Simulation summary

Compound & Space group & System & Functional & Mean atomic volume [Å3/atom] & expt. \\
\hline
Nb2P5 & Pnma, #62 & - & DFT-PBE & 16.0 & - \\
Cd3P2 & Pn-3m & - & SevenNet-0 (machine-learned potential) & 24.9 & volume = 22.25 Å³/atom (diffraction) \\
L10 CoPt & P4/mmm & at 4.5 GPa & MEAM (force field) & 13.2 & CoPt (P4/mmm) at ambient pressure: volume = 13.34 Å³/atom (diffraction) \\
MgHgSeTe & R3m & -4.5% uniaxial strain along [1-100] & DFT-PBEsol & 30.0 & - \\
ErAs & F-43m & - & SevenNet-0 (machine-learned potential) & 32.7 & ErAs (Fm-3m): volume = 23.54 Å³/atom (diffraction) \\
Zr2AgIn & P4mm, #99 & - & PET-OMat-S (machine-learned potential) & 21.8 & - \\
Ba2Zr2Se3Te3 & Amm2, #38 & - & DFT-PBE & 32.7 & - \\
In3GaN4 & P3m1, #156 & - & DFT (LDA) & 14.0 & - \\
rutile hafnium oxide & - & - & revTPSS & 12.5 & HfO2 (P21/c): volume = 11.53 Å³/atom (diffraction) \\
K2TaSbO6 & Fm-3m, #225 & - & SevenNet-l3i5 (machine-learned potential) & 13.0 & - \\
Ir2Cu & Fm-3m, #225 & at a pressure of 20 GPa & DFT-PBEsol & 13.9 & - \\
wurtzite aluminum antimonide & P6_3mc, #186 & ε_biax = -2% in the (10-10) plane & DFT-PBEsol & 28.3 & unstrained AlSb (F-43m): volume = 28.86 Å³/atom (diffraction) \\
CoAgAl & P3m1 & - & PET-OMat-S (machine-learned potential) & 14.5 & - \\
lead palladium oxide (PbPdO2) & Imma, #74 & under uniaxial strain of +0.75% in the [001] direction & PET-OMat-S (machine-learned potential) & 15.8 & unstrained PbPdO2 (Imma): volume = 15.05 Å³/atom (diffraction) \\
CaCo4O8 & R-3m, #166 & - & PET-OMat-S (machine-learned potential) & 11.7 & - \\
ZrTi4N5 & I4/m, #87 & - & optB88-vdW & 10.2 & - \\